DFT results

DFT-LDA gives a 2D sheet of MoSSe [P6$_{3}$mc] (1 monolayer) (remark: doubtful) a CBM depth below vacuum of 4.5 eV.

GGA-PBEsol predicts that a Cu$_{2}$O(111) slab [Pn-3m] (7.3 Å slab) has a calculated smallest valence-to-conduction band gap at the same k-point of 0.629 eV. In the lab, bulk Cu2O (cuprite, Pn-3m) shows a band gap of 2.17 eV.

GGA-PBEsol gives In$_{2}$GaAl$_{3}$N$_{6}$ [Cm] a lattice parameter along the a axis of 12.03 angstrom, a b-axis lattice constant of 3.245 angstrom and a c of 7.710 angstrom.

LAK gives a sheet of GeBi2SeTe3 [R3m] (1 layer) (remark: doubtful) a CBM depth below vacuum of 4.0 eV.

r²SCAN predicts that the (010) surface of TiTaGe2 [Amm2] (9.0 Å film) has an electronic density of states near the Fermi level (within about 0.2 eV) of 0.732 states/eV per atom.

HSEsol predicts that Mg on the Cu site ($\mathrm{Mg_{Cu}}$) in stannite-type Cu$_{2}$MnSnS$_{4}$ (dopant: Mg, 25%) has a M$_{tot}$ per cell of 9.12 Bohr magnetons and a maximum site-projected spin moment of 4.353 Bohr magnetons.

vdW-DF-cx gives GaSb-I a compression modulus of 49 GPa. When it is measured, the bulk modulus is 57 GPa.

PBE+D3(BJ) gives Br on the Te site ($\mathrm{Br_{Te}}$) in Sn$_{2}$S$_{2}$SeTe [P3m1] (-2% biaxial strain in the (0001) plane (indexed on the ordered cell), 1 in 4) a ΔE$_{sub}$ of -1.2 eV.

PET-OMAD-S (machine-learned potential) gives a wurtzite ZnO(10-10) slab [P6$_{3}$mc] (14.2 Å slab) a surface energy σ of 1.0 J m-2.

GGA-PBEsol predicts that a LiFeAs(100) slab [P4/nmm] (7.5 Å slab) (remark: doubtful) has an electron work function of 4.2 eV.

r²SCAN predicts that a Ta$_{6}$Mo(001) slab [C2/m] (21.7 Å slab) has a calculated electronic band gap of 0.0 eV.

r²SCAN predicts that Hf$_{4}$ZrCN$_{4}$ [Imm2] has an electronic density of states near the Fermi level (within about 0.4 eV) of 0.271 states/eV per atom and a mixing energy relative to Hf$_{4}$ZrN$_{5}$ and Hf$_{4}$ZrC$_{5}$ in the Immm structure of -30.95 meV per atom.

MACE-MPA-0 (machine-learned potential) gives a neutral Nb interstitial in Ta3NbO10 [Pm] (28-atom cell, from the pure elements) (remark: doubtful: it relaxed to a cell whose proportions differ from the given one's by over 8%) a defect formation energy of 2.0 eV.

GGA-PBEsol predicts that the (100) surface of MnVO4 [Cmmm] (9.4 Å film) has an average nearest-neighbor distance ⟨d$_{NN}$⟩ of 1.828 angstrom, a distance between the top and bottom atomic planes of the slab of 8.759 angstrom and a min. internuclear distance of 1.720 angstrom.

GGA-PBEsol predicts that SiSn [R3m] has an electronic density of states near the Fermi level (within about 0.4 eV) of 0.124 states/eV per atom.

PBE+D3(BJ) gives N on the S site ($\mathrm{N_{S}}$) (next to 3 Pt) in SnPtS$_{2}$Se$_{2}$ [P3m1] (site fraction 1/8) a M$_{tot}$ per cell of 0.997 Bohr magnetons and a maximum site-projected spin moment of 0.510 Bohr magnetons.

vdW-DF2 gives Ta on the Zr site ($\mathrm{Ta_{Zr}}$) in t-ZrO$_{2}$ (dopant: Ta, 25%) a M$_{tot}$ per cell of 0.949 Bohr magnetons and a maximum site-projected spin moment of 0.601 Bohr magnetons.

vdW-DF-cx predicts that Be$_{3}$ZnS$_{2}$Te$_{2}$ [R3m] (remark: doubtful) has an effective mass of electrons of 0.25 m_0.

r2SCAN+rVV10 gives a hexagonal CdTe(10-10) slab (8.1 Å slab) (remark: doubtful: it includes the strain energy of another functional's geometry) a surface energy σ of 0.3 J m-2.

r²SCAN gives a neutral vacancy on the La sublattice ($\mathrm{V_{La}}$) in LaRh$_{3}$B$_{2}$ [P6/mmm] (simulation box of 36 atoms) an electronic density of states near the Fermi level (within about 0.4 eV) of 0.390 states/eV per atom.

PBE+D3(BJ) predicts that γ-InSe has a formation enthalpy of -0.5 eV per atom. As measured, InSe (R3m) has a formation enthalpy of -118 kJ/mol (at 298 K).

r2SCAN+D3(BJ) gives Bi substituting for S (site 1 of 3) in TaMoS3Se [P3m1] (1 in 12) a ΔE$_{sub}$ of 2.6 eV.

DFT-LDA gives Co$_{2}$SiGe [P2$_{1}$] an average volume per atom of 11 Å3/atom.

GGA-PBE gives WSi$_{3}$C$_{4}$ [P3m1] a wavenumber of the lowest-lying optical phonon at the Brillouin zone centre (negative if imaginary) of 97.49 cm^-1.